Simulation summary

* aluminium orthophosphate (AlPO$_{4}$) (P2$_{1}$/c, #14): r²SCAN volume 12.1 Å³/atom; vs expt.: AlPO4 (P3221): volume = 12.88 Å³/atom (298 K, diffraction)